First-principles data

We ran PET-OMAD-S (machine-learned potential) on Na2TeO3 (space group Pma2) (+0.75% uniaxial strain along [100]) and found that its volume is 15.7 A^3/atom. As measured, unstrained Na2TeO3 (P21/c) has a volume of 14.67 Å³/atom (diffraction).
When molybdenum is calculated with RPBE, the volume is 16.1 A^3/atom. In the lab, it shows a volume of 15.58 Å³/atom (diffraction).
When trigonal TaMoS3Se (space group P3m1, trigonal) (uniaxially strained by +2% along [1-100]) is calculated with rev-vdW-DF2, the volume is 19.5 A^3/atom.
We ran DFT (LDA) on tetragonal BaSrOS (space group P4/mmm, tetragonal) and found that its volume is 23.9 A^3/atom.
We ran DFT-PBEsol on Sr3ZrTi2O9 (space group P-3m1) (+1.5% biaxial strain in the (11-20) plane) and found that its volume is 12.8 A^3/atom.
When orthorhombic PbSnTe2 (space group Pmm2, orthorhombic) is calculated with DFT (LDA), the volume is 31.2 A^3/atom.
When TaNbNi6 (space group Pmm2) (-0.75% biaxial strain in the (100) plane) is calculated with SevenNet-l3i5 (machine-learned potential), the volume is 12.3 A^3/atom.
When Sr2HfTiO6 (space group P4/mmm) (+2% biaxial strain in the (001) plane) is calculated with PET-OMAD-S (machine-learned potential), the volume is 13.1 A^3/atom.
When BaSrZr2O6 (space group Amm2) is calculated with SevenNet-l3i5 (machine-learned potential), the volume is 15.1 A^3/atom.
When trigonal Pb3SiGe4 (space group P3m1, trigonal) is calculated with DFT-PBEsol, the volume is 28.7 A^3/atom.
When orthorhombic ZrTi4N5 (space group Immm, orthorhombic) is calculated with GFN1-xTB (tight binding), the volume is 9.3 A^3/atom.
When In (space group I4/mmm) is calculated with DFT (LDA), the volume is 24.8 A^3/atom. When it is measured, the volume is 26.02 Å³/atom (diffraction).
We ran PBE+D3(BJ) on monoclinic SnSeTe (space group Pm, monoclinic) and found that its volume is 27.8 A^3/atom.
We ran rev-vdW-DF2 on rhombohedral Ge2BiSbS5 (space group R3m, rhombohedral) (uniaxially strained by +1.6% along [0001]) and found that its volume is 23.7 A^3/atom.
We ran MACE-MPA-0 (machine-learned potential) on Heusler Ru2FeSi and found that its volume is 13.0 A^3/atom.
When trigonal Hg3S2Se (space group P3m1, trigonal) is calculated with DFT-PBE, the volume is 28.1 A^3/atom.
When B2 potassium bromide (at 2 GPa) is calculated with DFT-PBEsol, the volume is 27.9 A^3/atom. Measurements on KBr (Fm-3m) at ambient pressure find a volume of 35.69 Å³/atom (diffraction).
We ran MACE-MPA-0 (machine-learned potential) on monoclinic TaNb3P4 (space group Pm, monoclinic) and found that its volume is 16.9 A^3/atom.
We ran DFT-r2SCAN on monoclinic Ca2Br3Cl (space group Pm, monoclinic) (uniaxially strained by +1.2% along [001]) and found that its volume is 31.9 A^3/atom.
We ran SevenNet-l3i5 (machine-learned potential) on monoclinic Cd4S3Se (space group C2/m, monoclinic) and found that its volume is 21.6 A^3/atom.
When tetragonal Ba2TiNbO6 (space group P4/mmm, tetragonal) ((001) in-plane biaxial strain of +1%) is calculated with PET-OMat-S (machine-learned potential), the volume is 13.9 A^3/atom.
We ran PET-MAD-S 1.6+D3(BJ) (machine-learned potential) on cubic Mg3ZnO4 (space group Pm-3m, cubic) and found that its volume is 9.3 A^3/atom.
When L12 MgAg3 is calculated with EAM (force field), the volume is 18.2 A^3/atom. In the lab, MgAg3 (Pm-3m) shows a volume of 17.34 Å³/atom (diffraction).
We ran DFT-PBE on rhombohedral TiTa2Nb2N5 (space group R3m, rhombohedral) and found that its volume is 10.6 A^3/atom.